formula	symmetry	system	functional	remark	result	expt.
Tl2SeCl4Br2	I4/mmm, no. 139	-3% biaxial strain in the (001) plane	HSE06	-	calculated direct gap E_g,dir 3.178 eV; E_strained − E_unstrained 4.760 meV/atom; mean in-plane stress (negative in compression) -0.869 GPa	-
Cs2I3Br	C2/m, no. 12	-	optB86b-vdW	-	calculated direct gap E_g,dir 1.295 eV	-
vacancy-ordered double perovskite Cs2TeBr6	Fm-3m	-	r2SCAN+SOC	-	calculated direct gap E_g,dir 2.348 eV	-
MgGeAs2	P-4m2	-	HSE06	doubtful	calculated direct gap E_g,dir 0.310 eV	-
PtSnS3Se	Pm, no. 6	-	PBE0	-	calculated direct gap E_g,dir 2.687 eV; median optical transition energy 5.383 eV	-
Ir4P4Se3S	R3, no. 146	-	HSE06	-	calculated direct gap E_g,dir 2.876 eV; hole effective mass m_h* harmonically averaged over directions 0.417 mₑ	-
Sn3CdPb2S6	C2/m, no. 12	-	LDA	-	calculated direct gap E_g,dir 0.270 eV	-
SbSe2	C2/m, no. 12	-1% biaxial strain in the (001) plane	GW (G0W0@r2SCAN)	-	calculated direct gap E_g,dir 1.492 eV	-
TiCaO3	P4mm, no. 99	-	HSE06	-	calculated direct gap E_g,dir 4.512 eV	TiCaO3 (orthorhombic perovskite, Pnma): smallest direct gap 3.5 eV (Gamma-Gamma, approximate)
Nb6Mg3O11	P-3m1, no. 164	+1.5% biaxial strain in the (10-10) plane	evGW@r2SCAN	-	calculated direct gap E_g,dir 1.836 eV	-
C18H10S4	P-1	at 2 GPa	DD-RSH-CAM	-	calculated direct gap E_g,dir 1.724 eV	-
C5H8Te3	C2/c, no. 15	-	GW (G0W0@r2SCAN)	-	calculated direct gap E_g,dir 2.257 eV	-
zinc blende ZnPo	-	-	TASK	-	calculated direct gap E_g,dir 0.763 eV	-
Al3ScN4	R3m, no. 160	on the lattice of GaAl3N4	r²SCAN	-	calculated direct gap E_g,dir 3.746 eV	-
C12H16CdN2S8	C2/m, no. 12	-	rVV10	-	calculated direct gap E_g,dir 1.272 eV	-
Sn4TeS7	P3m1	-	GW (G0W0@r2SCAN)	-	calculated direct gap E_g,dir 1.738 eV	-
Sr2TiPtO6	Fm-3m	-	HSE06	-	calculated direct gap E_g,dir 2.675 eV; median optical transition energy 7.201 eV	-
Cs4CdIn2Cl12	R-3m	-	B3LYP	-	calculated direct gap E_g,dir 3.436 eV	-
TlRhNbLi	F-43m, no. 216	-	sX-LDA	-	calculated direct gap E_g,dir 1.168 eV; hole effective mass m_h* harmonically averaged over directions 0.395 mₑ	-
tetragonal YOF	-	-	HSE06	-	calculated direct gap E_g,dir 6.954 eV	YOF (R-3m): band gap 7.2 eV (powder)
C24H20Si	P-421c, no. 114	+1% biaxial strain in the (110) plane	r2SCAN50	-	calculated direct gap E_g,dir 7.687 eV	-
LaHBrI	P-3m1, no. 164	on the lattice of YHBrI	evGW0@r2SCAN	-	calculated direct gap E_g,dir 5.648 eV	-
Sr4SiGeO8	Cmmm, no. 65	-	M06-2X	-	calculated direct gap E_g,dir 8.595 eV	-
Ca4P2HBr	R-3m, no. 166	-	HSE06	-	calculated direct gap E_g,dir 2.562 eV; hole effective mass m_h* harmonically averaged over directions 0.815 mₑ	-
Sn2Hg2Ag4SOTe6	Cm, no. 8	-	EV93	-	calculated direct gap E_g,dir 0.294 eV	-
Ga2S3	I41md, no. 109	+2% uniaxial strain along [001]	PBE0	-	calculated direct gap E_g,dir 4.282 eV	unstrained Ga2S3 (Cc): band gap 3.2 eV
K2SiAsP	Ima2	-	HSE12s	-	calculated direct gap E_g,dir 2.275 eV	-
Ti3ZrO8	Pm, no. 6	-	HSE06	-	calculated direct gap E_g,dir 4.258 eV	-
BaLi2GeSTeSe2	Cm, no. 8	on the lattice of Li2BaSiSTeSe2	LDA	-	calculated direct gap E_g,dir 0.797 eV	-
CCl3F3Ge	C2/m, no. 12	+3% uniaxial strain along [100], other dimensions held	GW (G0W0@r2SCAN)	doubtful: the step to a band edge, which was taken from another method's bands, may not hold here	calculated direct gap E_g,dir 8.852 eV	-
C2H4N4	P21/c, no. 14	-	HSE06+D3(BJ)	-	calculated direct gap E_g,dir 6.145 eV	-
PbCa2O4	I4/mmm, no. 139	on the lattice of Ca2ZrO4	evGW0@r2SCAN	-	calculated direct gap E_g,dir 3.591 eV	-